formula; space group; case; theory; remark; volume [Å³/atom]; measured
cubic KSbF6; No. 225; uniaxial [001] strain of +1%; PET-MAD-S 1.6+D3(BJ) (machine-learned potential); -; 23; -
HfZrTiN3; P2/m; -; PET-MAD-S 1.6 (machine-learned potential); -; 11; -
isoferroplatinum (FePt3); -; -; mBEEF; not the ground state; 14; volume 14.42 Å³/atom (diffraction)
monoclinic Ir2Sn2SeS; No. 7; +2.4% equibiaxial strain in (010); SevenNet-0 (machine-learned potential); -; 20; -
monoclinic CaPdGa; No. 14; +1% equibiaxial strain in (100); PET-OMat-S (machine-learned potential); -; 21; -
Sn4GaS8; F-43m; -; PBEsol; -; 23; -
BaTaNO2; P4/mmm; -; SCAN; -; 14; -
tetragonal LuGa2Al2; No. 139; +2% equibiaxial strain in (001); CHGNet 0.3.0 (machine-learned potential); -; 19; -